First-principles data

BiTeOF7 (P-1) was studied in HSEsol, where its mean atomic volume equals 17.3 Å^3/atom.

Within r2SCAN, Li4CaO (P4/nmm) is found to have a mean atomic volume of 18.4 Å^3/atom.

CuRhP2O7 (P21) was studied in r2SCAN+rVV10, where its mean atomic volume equals 11.5 Å^3/atom.

Li6Mg6In6Te17Se (P1) was studied in HSEsol, where its mean atomic volume equals 32.2 Å^3/atom.

As measured, HfSiO4 (I41/amd) has a volume of 10.73 Å³/atom (diffraction). Within HSEsol, scheelite-type hafnium orthosilicate is found to have a mean atomic volume of 9.5 Å^3/atom.

Within r2SCAN, BaSiSe3 (Pnma) is found to have a mean atomic volume of 28.2 Å^3/atom.

Within B3LYP, Cu15Si8O24I (P1) is found to have a mean atomic volume of 13.9 Å^3/atom.

Within r2SCAN, MgCu2Be3 (P6/mmm) is found to have a mean atomic volume of 11.3 Å^3/atom.

CuVO3 (P-1) was studied in r2SCAN+U, where its mean atomic volume equals 12.3 Å^3/atom.

Al4Ge9SiO26 (P1) was studied in r2SCAN+rVV10, where its mean atomic volume equals 8.9 Å^3/atom.

Within r2SCAN, LiYHf5Zr10O30 (P1) is found to have a mean atomic volume of 12.2 Å^3/atom.

In the lab, HfO2 (P21/c) shows a volume of 11.53 Å³/atom (diffraction). Within HSE06, ferroelectric orthorhombic hafnia is found to have a mean atomic volume of 11.1 Å^3/atom.

aluminium telluride (Al2Te3) (Cc) was studied in r2SCAN+rVV10, where its mean atomic volume equals 32.0 Å^3/atom.

Experimentally, Ba2La(CO3)3F (P21/m) has a volume of 13.68 Å³/atom (diffraction). kukharenkoite-(La) (Ba2La(CO3)3F) was studied in r2SCAN, where its mean atomic volume equals 13.7 Å^3/atom.

Ag2Pd2O7 (Fd-3m) was studied in PBEsol, where its mean atomic volume equals 11.1 Å^3/atom.

Within r2SCAN, YNiRh2B (P4/mmm) is found to have a mean atomic volume of 13.9 Å^3/atom.

LiSi6N4 (Cc) was studied in r2SCAN, where its mean atomic volume equals 13.1 Å^3/atom.

K3SbH2 (P4mm) was studied in r2SCAN+rVV10, where its mean atomic volume equals 26.4 Å^3/atom.

KLiC2 (Pmmn) was studied in r2SCAN, where its mean atomic volume equals 16.6 Å^3/atom.

When Sn2(BF4)F3 (P21/c) is measured, the volume is 16.80 Å³/atom (diffraction). Sn2(BF4)F3 (P21/m) (spin-unpolarized) was studied in r2SCAN+rVV10, where its mean atomic volume equals 15.1 Å^3/atom.

Yb3Ga2As2S2 (R-3m) was studied in r2SCAN, where its mean atomic volume equals 22.1 Å^3/atom.

In experiments on CuSbS2 (Pnma), the volume is 20.70 Å³/atom (diffraction). chalcostibite copper antimony disulfide was studied in r2SCAN+rVV10, where its mean atomic volume equals 20.6 Å^3/atom.

Within r2SCAN, Sc2GeS (P4/nmm) is found to have a mean atomic volume of 19.5 Å^3/atom.

MgZn3O4 (Pmn21) was studied in r2SCAN+rVV10, where its mean atomic volume equals 11.7 Å^3/atom.

KZr16Ge16Sb8Te8 (Cmmm) (spin-unpolarized) was studied in r2SCAN+rVV10, where its mean atomic volume equals 23.9 Å^3/atom.

CdBe4Te5 (P21) was studied in r2SCAN+rVV10, where its mean atomic volume equals 24.4 Å^3/atom.

Within r2SCAN, FeRuIrGe (P4/nmm) is found to have a mean atomic volume of 13.6 Å^3/atom.

AgCrO4 (Cmcm) was studied in r2SCAN+U, where its mean atomic volume equals 14.2 Å^3/atom.

Ni4RuBe4Te (P4/nmm) was studied in r2SCAN, where its mean atomic volume equals 11.8 Å^3/atom.

MgGaGeN3 (Cm) was studied in r2SCAN, where its mean atomic volume equals 11.6 Å^3/atom.

Ti4V4Re2O25 (P-1) was studied in r2SCAN+rVV10, where its mean atomic volume equals 15.2 Å^3/atom.

Within PBEsol, Pd4In3Ge (R3) is found to have a mean atomic volume of 16.9 Å^3/atom.